First-principles data

- (10-11) rhombohedral Cu5Y18NaSi6S42 surface in R3, No. 146: r²SCAN (remark: perhaps lowered by a distortion) surface formation energy 0.73 J m⁻²
- orthorhombic InAg4 in Pnma, No. 62: r²SCAN modulus of rigidity 20 GPa, modulus of elasticity 56 GPa
- α-SnO in P4/nmm: r²SCAN+rVV10 atomic volume 16.9 Å^3/atom; vs measured: volume 18.13 Å³/atom (296 K, diffraction)
- BaCa(CO3)2 in P21/m, (001) surface: r²SCAN+rVV10 surface formation energy 0.71 J m⁻²
- Sc3MgC4 in Immm: r²SCAN modulus of rigidity 51 GPa, modulus of elasticity 130 GPa
- triclinic Fe2(C2O4)(HPO4)2·2H2O in P-1, No. 2: HSE calculated bandgap energy 4.18 eV
- ZnZr6N4 in Cmcm: HSE calculated bandgap energy 0.00 eV
- tetragonal Ta2Te in P4/nmm, No. 129: vdW-DF-cx density ρ 12.82 g/cm3, energy relative to the most stable decomposition products -7 meV per atom, total DOS at the Fermi energy 0.79 per eV per atom
- Ca2GaSnN in P21/m, neutral N vacancy, N-rich: r²SCAN E_form 1.86 eV
- MgSiAsP in I212121: r²SCAN+rVV10 crystal elongation from the Wulff construction 1, equilibrium morphology flatness 1.06, percentage of total facet area from the dominant form in the equilibrium morphology 34 %, weighted surface energy of the Wulff shape 0.96 J m⁻², formation energy ΔE_f for a 5 nm crystallite -0.287 eV per atom, sphericity of the Wulff shape 0.922
- Mn3WO6 in R-3: HSE calculated smallest valence-to-conduction band separation at the same k-point 2.75 eV, calculated E_g (with SOC) 2.67 eV
- orthorhombic Ag3PSe4 in Pmn21, No. 31: derived from a search for surface states (r²SCAN+rVV10) semi-local surface gap normalised to the bulk value, E_g,surf/E_g,bulk 90 %